{"compound": "BaPd5", "space_group": "P6/mmm", "method": "PBE", "density of electronic states g(E) within roughly 0.2 eV on either side of the Fermi level [states/eV per atom]": 0.992}
{"compound": "AlSn", "space_group": "P-6m2", "system": "under uniaxial strain of -1.5% in the [0001] direction", "method": "PBE", "remark": "doubtful", "ΔE vs. the undeformed cell [meV atom⁻¹]": 2.530}
{"compound": "As₂Ga₃Sb", "space_group": "Imm2", "system": "(001) in-plane biaxial strain of -0.75%", "method": "HSE06@PBE", "calculated Eg [eV]": 0.8}
{"compound": "MgCdSSe", "space_group": "Pmm2", "system": "+0.5% uniaxial strain along [010]", "method": "PBEsol", "a [angstrom]": 4.169, "b lattice parameter [angstrom]": 4.189, "c-axis length [angstrom]": 17.45, "calculated density [g/cm³]": 4.049, "mean nearest-neighbor separation [angstrom]": 2.520, "shortest bond length from Mg to its first coordination sphere [angstrom]": 2.463}
{"compound": "Mn2AlSb", "space_group": "P21", "method": "PBE", "a [angstrom]": 4.938, "b lattice parameter [angstrom]": 4.992, "c-axis length [angstrom]": 4.944, "calculated density [g/cm³]": 7.048, "mean nearest-neighbor separation [angstrom]": 2.535, "β (conventional cell) [deg]": 90.59}
{"compound": "half-Heusler TiCoSb", "space_group": "F-43m", "system": "-2% biaxial strain in the (111) plane", "method": "PBE", "ΔE vs. the undeformed cell [meV atom⁻¹]": 10.67, "average in-plane stress (tensile positive) [GPa]": -5.039}
{"compound": "C₅MoV₄", "space_group": "R-3m", "system": "at 8 GPa", "method": "r2SCAN", "volume per atom [A^3/atom]": 9}
{"compound": "H₆HfZn", "space_group": "R-3m", "system": "at 20 GPa", "method": "PET-OMat-S (machine-learned potential)", "volume per atom [A^3/atom]": 6}
{"compound": "stannite Ag₂SnTe₄Zn", "system": "under uniaxial strain of -3% in the [001] direction", "method": "MACE-MPA-0 (machine-learned potential)", "ΔE vs. the undeformed cell [meV atom⁻¹]": 1.803, "axial stress under uniaxial loading (tensile positive) [GPa]": -0.552}
{"compound": "CoFe₂Ni", "space_group": "Pmmm", "system": "under uniaxial strain of -0.5% in the [010] direction", "method": "EAM (force field)", "volume per atom [A^3/atom]": 11}
{"compound": "silicon dioxide", "space_group": "Fddd", "system": "(001) in-plane biaxial strain of -0.5%", "method": "PBEsol", "lowest optical phonon frequency at Γ (imaginary shown as negative) [cm-1]": -38.20, "one-third of the trace of the high-frequency dielectric tensor": 2.373, "long-wavelength refractive index n∞ averaged over polarisation directions": 1.541, "expt.": "unstrained SiO2 (amorphous): electronic permittivity 2.25, refractive index 1.46 (infrared)"}
{"compound": "Ti3WSi8", "space_group": "Amm2", "system": "on the lattice of Ti3WAl8", "method": "PBE", "density of electronic states g(E) within roughly 0.4 eV on either side of the Fermi level [states/eV per atom]": 0.697}
{"compound": "InS", "space_group": "R3m", "method": "optB88-vdW", "volume per atom [A^3/atom]": 27, "expt.": "InS (Pnnm): volume 23.29 Å³/atom (diffraction)"}
{"compound": "ordered InP₀.₅As₀.₂₅Sb₀.₂₅", "space_group": "Pmm2", "method": "SevenNet-l3i5 (machine-learned potential)", "bulk modulus B [GPa]": 47}
{"compound": "ordered InP₀.₅Sb₀.₅", "space_group": "R3m", "system": "at 8 GPa", "method": "PET-OMat-S (machine-learned potential)", "volume per atom [A^3/atom]": 27}
{"compound": "AlCu₄O₈V", "space_group": "P2/m", "method": "SevenNet-l3i5 (machine-learned potential)", "volume per atom [A^3/atom]": 10}
{"compound": "MgO₂Sn", "system": "two-dimensional (2D) nanosheet", "method": "PBEsol", "remark": "doubtful", "electron affinity (EA) [eV]": 1.2}
{"compound": "ordered Ge₀.₇Si₀.₃", "space_group": "R3m", "system": "(0001) in-plane biaxial strain of +1.5%", "method": "GFN1-xTB (tight binding)", "volume per atom [A^3/atom]": 24}
{"compound": "h-boron nitride", "system": "(0001) in-plane biaxial strain of -1.2%", "method": "r²SCAN+rVV10", "calculated Eg [eV]": 4.2, "expt.": "unstrained BN (hexagonal, P63/mmc): band gap 6.0 eV (direct)"}
{"compound": "SnGeS4", "system": "sheet, -2% uniaxial strain in its plane, at right angles to a shortest lattice vector", "method": "PBE", "IP [eV]": 6.5}
{"compound": "ordered Cd₀.₅Hg₀.₅S₀.₈₇₅Se₀.₁₂₅", "space_group": "Pm", "system": "(001) in-plane biaxial strain of -0.5%", "method": "RPBE", "volume per atom [A^3/atom]": 27}
{"compound": "orthorhombic zinc germanium nitride", "system": "(100) in-plane biaxial strain of -0.5%", "method": "PBE", "a [angstrom]": 5.536, "b lattice parameter [angstrom]": 6.467, "c-axis length [angstrom]": 5.228, "calculated density [g/cm³]": 5.892, "mean nearest-neighbor separation [angstrom]": 1.921, "shortest bond length from N to its first coordination sphere [angstrom]": 1.878, "expt.": "ZnGeN2 (Pna21): a = 5.467, b = 6.446, c = 5.191 Å (powder XRD, on the paper's own axes)"}
{"compound": "ordered Zr₀.₇₅Ti₀.₂₅N", "space_group": "R-3m", "method": "LDA", "volume per atom [A^3/atom]": 11}
{"compound": "O₄TiV", "space_group": "Pmn2₁", "system": "ε_biax = +1.5% in the (001) plane, all other strains zero", "method": "PBE", "density of electronic states g(E) within roughly 0.4 eV on either side of the Fermi level [states/eV per atom]": 0.344, "DOS spin polarization near EF [%]": 96.72, "largest local magnetic moment (spin contribution) [Bohr magnetons]": 0.996}